AuZn in P21/m
functional: PET-MAD-S 1.6 (machine-learned potential)
average volume per atom: 15.8 A^3/atom
lab value: AuZn (Pm-3m): volume 15.48 Å³/atom (diffraction)

monoclinic ordered NaLiMg$_{0.5}$Zn$_{0.5}$Te$_2$ in #8, ε_[010] = +3.6%, uniaxial
functional: HSE06 hybrid DFT
average volume per atom: 27.8 A^3/atom

orthorhombic ordered Sb$_{0.5}$P$_{0.5}$As$_2$Al$_2$ in #44
functional: GFN1-xTB (tight binding)
average volume per atom: 23.0 A^3/atom

GdAgSe2 in I41md, at 6 GPa
functional: DFT (PBEsol)
average volume per atom: 21.8 A^3/atom

PtCu6Al7 in P2/m
functional: r2SCAN meta-GGA
average volume per atom: 13.2 A^3/atom

tetragonal Zr$_2$PdAu$_3$ intermetallic in #99
functional: DFT (PBEsol)
average volume per atom: 17.8 A^3/atom

Ta3Nb2VAs3P3 in C2, +3% uniaxial strain along [001]
functional: DFT (PBEsol)
average volume per atom: 16.2 A^3/atom

Rb2NiF4 in I4/mmm, spins parallel
functional: DFT (PBEsol)
average volume per atom: 16.1 A^3/atom

orthorhombic ordered Mg$_{0.4}$Zn$_{0.6}$S in #44, ε_[010] = -0.5%, uniaxial
functional: HSE06 hybrid DFT
average volume per atom: 20.9 A^3/atom

tetragonal barium titanium tin oxide Ba$_2$TiSnO$_6$ in #123, ordered P4/mmm structure with 33% unlike-atom pairs
functional: rigid-ion Morse (force field)
average volume per atom: 13.4 A^3/atom

Ti3Mg5 in Pmmm
functional: DFT (PBEsol)
average volume per atom: 19.4 A^3/atom

rhombohedral sodium cadmium arsenide Na$_4$CdAs$_2$ in #166, ε$_{biax}$ = +1.2% in the (0001) plane
functional: optB88-vdW
average volume per atom: 28.9 A^3/atom

LuVNO in P4/mmm, +1.5% biaxial strain in the (001) plane
functional: DFT (PBEsol)
average volume per atom: 11.6 A^3/atom

Nb4ZrC4 in I4/m
functional: MACE-MPA-0 (machine-learned potential)
average volume per atom: 12.9 A^3/atom

cubic sodium tantalum bromide Na$_2$TaBr$_6$ in #225
functional: r2SCAN meta-GGA
average volume per atom: 30.6 A^3/atom

tetragonal CsCd$_4$Bi$_3$ intermetallic in #123, ε_[110] = +2.4%, uniaxial
functional: DFT (PBEsol)
average volume per atom: 32.6 A^3/atom

orthorhombic Ba$_2$Ca$_2$LiZn intermetallic in #38
functional: PET-OMat-S (machine-learned potential)
average volume per atom: 40.9 A^3/atom

La2Ni3ZnSb4 in P-4m2, +0.5% uniaxial strain along [110]
functional: PET-OMat-S (machine-learned potential)
average volume per atom: 21.3 A^3/atom

hexagonal ordered Ge$_{1.5}$Si$_{1.5}$N$_4$ in #174
functional: DFT (PBEsol)
average volume per atom: 11.4 A^3/atom

Hg2MgZn3S6 in Pm
functional: r2SCAN meta-GGA
average volume per atom: 22.1 A^3/atom

monoclinic aluminum bismuth oxide AlBiO$_3$ in #12, ε$_{biax}$ = +1% in the (001) plane
functional: DFT (PBEsol)
average volume per atom: 12.2 A^3/atom

trigonal ordered In$_{0.75}$Al$_{0.25}$P$_{0.75}$As$_{0.25}$ in #156
functional: PET-MAD-S 1.6+D3(BJ) (machine-learned potential)
average volume per atom: 24.6 A^3/atom

In5C3N in P63mc, -0.75% biaxial strain in the (10-10) plane
functional: DFT (PBEsol)
average volume per atom: 16.4 A^3/atom

Ni7Cu2 in P-62m
functional: HSE06 hybrid DFT
remark: doubtful
average volume per atom: 11.5 A^3/atom

monoclinic ruthenium oxide RuO$_4$ in #15, ε$_{biax}$ = +2% in the (001) plane
functional: rev-vdW-DF2
average volume per atom: 15.8 A^3/atom

trigonal Al$_2$BIn$_3$P$_6$ in #156
functional: GFN1-xTB (tight binding)
average volume per atom: 22.5 A^3/atom

tetragonal rubidium scandium hafnium oxide RbScHf$_2$O$_6$ in #123
functional: MACE-MPA-0 (machine-learned potential)
average volume per atom: 15.2 A^3/atom

tetragonal KZnBi intermetallic in #129
functional: DFT-LDA
average volume per atom: 28.1 A^3/atom

rhombohedral Be$_2$Hg$_3$SSe$_4$ in #160
functional: MACE-MPA-0 (machine-learned potential)
average volume per atom: 24.2 A^3/atom

C4H5N3Se in P-1, at 1.5 GPa
functional: PET-OMat-S+D3(BJ) (machine-learned potential)
average volume per atom: 9.8 A^3/atom

K2Au2SeS5 in C2
functional: BLYP
average volume per atom: 29.8 A^3/atom

cubic lead tin selenide Pb$_7$SnSe$_8$ in #225, ε$_{biax}$ = -1% in the (001) plane
functional: HSE06 hybrid DFT
average volume per atom: 28.6 A^3/atom